NaTl₃Se₄ [Cccm, no. 66]; r2SCAN+rVV10; computed minimum vertical gap between the valence and conduction bands: 0.98 eV
CdHSCl [Pmn21]; r2SCAN meta-GGA; computed minimum vertical gap between the valence and conduction bands: 2.42 eV
barium hexafluorostannate [R3̄, no. 148]; HSE06 hybrid DFT; computed minimum vertical gap between the valence and conduction bands: 7.92 eV
orthorhombic silicon(IV) sulfide; HSE06 hybrid DFT; computed minimum vertical gap between the valence and conduction bands: 4.21 eV
LiNbRhIn [F4̄3m, no. 216]; HSE06 hybrid DFT; computed minimum vertical gap between the valence and conduction bands: 1.44 eV
CsRb₂Ag₃Sb₂ [R3m, no. 160]; r2SCAN+rVV10; computed minimum vertical gap between the valence and conduction bands: 1.70 eV
K2BeZnP2 [Pmmn]; HSE06 hybrid DFT; computed minimum vertical gap between the valence and conduction bands: 1.63 eV; calculated density: 2.61 g cm⁻³; energy relative to competing phases: 29 meV/atom
ZnMoTeO6 [P21212]; HSE06 hybrid DFT; computed minimum vertical gap between the valence and conduction bands: 4.51 eV; calculated density: 5.19 g cm⁻³; energy relative to competing phases: 17 meV/atom [experiment: density 5.3 g/cm³ (orthorhombic, directly measured, not from cell)]
rocksalt germanium monoselenide [Fm3̄m, no. 225]; HSE06 hybrid DFT; computed minimum vertical gap between the valence and conduction bands: 0.10 eV [experiment: GeSe (Pnma): smallest direct gap 1.15 eV (single crystal, room-temperature absorption)]
Ba₄GeTe₂ [Cc, no. 9]; HSE06 hybrid DFT; computed minimum vertical gap between the valence and conduction bands: 0.91 eV
GaSbSe [P3m1, no. 156]; HSE06 hybrid DFT; computed minimum vertical gap between the valence and conduction bands: 0.38 eV
Ag₃BeTeI₃ [R3m, no. 160]; HSE06 hybrid DFT; computed minimum vertical gap between the valence and conduction bands: 2.50 eV
PbBi₂O₆ [P3̄1m, no. 162]; HSE06 hybrid DFT; computed minimum vertical gap between the valence and conduction bands: 1.81 eV
ZrO2 [P42/nmc]; HSE06 hybrid DFT; computed minimum vertical gap between the valence and conduction bands: 5.77 eV [experiment: ZrO2 (tetragonal, P42/nmc): smallest direct gap 5.87 eV (film, nanostructure, 5 nm layers in Al2O3 nanolaminate, Al2O3 absorption subtracted, optical transmission and reflection)]
CsRbMoSe₄ [Pnma, no. 62]; r2SCAN+rVV10; computed minimum vertical gap between the valence and conduction bands: 1.20 eV
La₂NSeF [Cmme, no. 67]; r2SCAN meta-GGA; computed minimum vertical gap between the valence and conduction bands: 2.53 eV
LiLuTe₂ [P3m1, no. 156]; HSE06 hybrid DFT; computed minimum vertical gap between the valence and conduction bands: 3.09 eV
orthorhombic perovskite strontium hafnium oxide [Pnma, no. 62]; r2SCAN meta-GGA; computed minimum vertical gap between the valence and conduction bands: 4.78 eV [experiment: SrHfO3 (Pnma): band gap 6.1 eV (film, spectroscopic ellipsometry)]
TlClO3 [R3m]; HSE06 hybrid DFT; computed minimum vertical gap between the valence and conduction bands: 5.66 eV
MnMoN₂ [R3m, no. 160]; HSE06 hybrid DFT; computed minimum vertical gap between the valence and conduction bands: 1.58 eV
NbSbO4 [Cc]; HSE06 hybrid DFT; computed minimum vertical gap between the valence and conduction bands: 3.62 eV; computed SOC-corrected band gap: 3.55 eV [experiment: NbSbO4 (Pna21): band gap 3.12 eV (powder)]
MgGa₄N₄ [R3̄m, no. 166]; HSE06 hybrid DFT; computed minimum vertical gap between the valence and conduction bands: 2.56 eV; calculated density: 5.73 g cm⁻³; energy relative to competing phases: 61 meV/atom
LuAsOI [P3̄m1, no. 164]; HSE06 hybrid DFT; computed minimum vertical gap between the valence and conduction bands: 1.44 eV
Rb2TlI3 [P-3m1]; HSE06 hybrid DFT; computed minimum vertical gap between the valence and conduction bands: 3.89 eV
Y₂CSe [R3̄m, no. 166]; HSE06 hybrid DFT; computed minimum vertical gap between the valence and conduction bands: 0.85 eV
lead titanium oxide [R3m, no. 160]; HSE06 hybrid DFT; computed minimum vertical gap between the valence and conduction bands: 3.48 eV
Na3VS4 [I-43m]; r2SCAN meta-GGA; computed minimum vertical gap between the valence and conduction bands: 1.28 eV [experiment: Na3VS4 (P-421c): optical gap 2.1 eV (roughly, at an unstated temperature, by diffuse reflectance, on a powder)]
CaCl2F8 [P4/mcc]; PBE0; computed minimum vertical gap between the valence and conduction bands: 6.49 eV; calculated density: 2.41 g cm⁻³
Ba2FeNbO6 [P4/mmm]; HSE06 hybrid DFT; computed minimum vertical gap between the valence and conduction bands: 2.07 eV
LuSb₂O₄Cl [R3̄m, no. 166]; HSE06 hybrid DFT; computed minimum vertical gap between the valence and conduction bands: 3.33 eV
CaCoN [P4₂/mmc, no. 131]; r2SCAN meta-GGA; computed minimum vertical gap between the valence and conduction bands: 0.19 eV
Rb₂AlBO₄ [F4̄3m, no. 216]; HSE06 hybrid DFT; computed minimum vertical gap between the valence and conduction bands: 6.46 eV